First-principles data

## LuPt<sub>2</sub>Al [Fm-3m]
HSE12s results
theoretical band gap: 0.00 eV

## TaIrGe [F-43m]
PBEsol results
theoretical band gap: 0.90 eV
expt.: band gap = 1.64 eV (cubic half-Heusler (LiAlSi-type), ceramic, 300 K, UV-vis diffuse reflectance)

## In4P2BiSb [Pm]
LAK results
theoretical band gap: 0.00 eV

## β-tin
LDA results
theoretical band gap: 0.00 eV
expt.: band gap = 0 eV (a metal, no gap)

## Au<sub>2</sub>GeSe<sub>3</sub> [Cmc2<sub>1</sub>], biaxially strained by -1.5% in the (100) plane
LDA results
theoretical band gap: 0.98 eV

## Co<sub>2</sub>PdFe<sub>4</sub> [I4mm], biaxially strained by +0.8% in the (110) plane
HSE06 results
theoretical band gap: 0.00 eV

## Zr<sub>3</sub>Se<sub>2</sub> [I4/mmm], under 3 GPa pressure
HSE06+D3(BJ) results
theoretical band gap: 0.00 eV

## CuAu-type NbIr, +2% [001] uniaxial strain
GW (G0W0@PBEsol) results
theoretical band gap: 0.00 eV
expt.: unstrained NbIr (phase not stated): band gap = 0 eV (a metal, no gap)